Computed values

- diyttrium carbide (Y2C) in R-3m: r2SCAN electron-phonon resistivity at 300 K 60 μΩ-cm [experiment: resistivity = 217 μΩ cm (polycrystal, 300 K)]
- ε-TiH2 in I4/mmm, at 5 GPa: r2SCAN electron-phonon resistivity at 300 K 19 μΩ-cm [experiment: TiH2 (Fm-3m) at ambient pressure: resistivity = 71 μΩ cm (polycrystal, 298 K, AC impedance at 10 Hz)]
- B11 TiAg, (001) biaxial strain, ε = +1.5%: PBEsol electron-phonon resistivity at 300 K 10 μΩ-cm
- A15 Zr3Sn: PBEsol (remark: doubtful) electron-phonon resistivity at 300 K 88 μΩ-cm
- TaV2 Laves phase in Fd-3m, at 4 gigapascals: r2SCAN (remark: doubtful) electron-phonon resistivity at 300 K 106 μΩ-cm
- TaWNb2 in Fm-3m, lattice fixed to that of TaWMo2: r2SCAN electron-phonon resistivity at 300 K 8 μΩ-cm
- RuAgRh2 in P3m1, on the lattice of RuAgCu2: PBEsol electron-phonon resistivity at 300 K 13 μΩ-cm
- TaVW2 in P4/mmm: PBEsol electron-phonon resistivity at 300 K 6 μΩ-cm
- L10 NiCu in P4/mmm: r2SCAN electron-phonon resistivity at 300 K 4 μΩ-cm
- Zr2Ag in I4/mmm, (001) biaxial strain, ε = +1.5%: r2SCAN electron-phonon resistivity at 300 K 26 μΩ-cm
- hcp lutetium, ε_[0001] = -2%, uniaxial: r2SCAN electron-phonon resistivity at 300 K 45 μΩ-cm [experiment: unstrained Lu (P63/mmc): resistivity = 56 μΩ cm]
- NbMo3 in P4/mmm: r2SCAN electron-phonon resistivity at 300 K 5 μΩ-cm
- lanthanum monotelluride (LaTe) in Fm-3m, lattice fixed to that of InTe: r2SCAN electron-phonon resistivity at 300 K 19 μΩ-cm [experiment: unstrained LaTe (NaCl type, Fm-3m): resistivity = 50 μΩ cm]
- alpha-tantalum hemicarbide in P-3m1, at 9 gigapascals: PBEsol electron-phonon resistivity at 300 K 13 μΩ-cm [experiment: Ta2C (P-3m1) at ambient pressure: resistivity = 49 μΩ cm (293 K)]
- bcc vanadium, at 16 gigapascals: PBEsol (remark: doubtful) electron-phonon resistivity at 300 K 19 μΩ-cm [experiment: V (Im-3m) at ambient pressure: resistivity = 19.9 μΩ cm (295 K, ideal, residual resistivity subtracted)]
- bcc tantalum, (001) biaxial strain, ε = +3%: PBEsol electron-phonon resistivity at 300 K 15 μΩ-cm [experiment: unstrained Ta (bcc, Im-3m): resistivity = 12.5 μΩ cm (298 K)]
- titanium aluminide (TiAl) in P-6m2: r2SCAN electron-phonon resistivity at 300 K 45 μΩ-cm [experiment: TiAl (P4/mmm): resistivity = 31 μΩ cm (295 K)]
- LuCu2Si2 in I4/mmm: PBEsol electron-phonon resistivity at 300 K 9 μΩ-cm
- AuGa2 in Fm-3m: r2SCAN electron-phonon resistivity at 300 K 10 μΩ-cm [experiment: resistivity = 13 μΩ cm (295 K, quoted from Jan et al.)]
- Pt in Fm-3m, +1.5% uniaxial strain along [110]: r2SCAN electron-phonon resistivity at 300 K 11 μΩ-cm [experiment: unstrained Pt (Fm-3m): resistivity = 10.5 μΩ cm (bulk)]
- VWCP in R3m: PBEsol electron-phonon resistivity at 300 K 40 μΩ-cm
- ZrMo2 Laves phase, (001) biaxial strain, ε = -2.4%: PBEsol electron-phonon resistivity at 300 K 13 μΩ-cm
- Mo2CGe in P-6m2: PBEsol electron-phonon resistivity at 300 K 21 μΩ-cm
- tungsten (W) in Im-3m, (001) biaxial strain, ε = -1%: PBEsol electron-phonon resistivity at 300 K 5 μΩ-cm [experiment: unstrained W (bcc, Im-3m): resistivity = 5.65 μΩ cm (300 K)]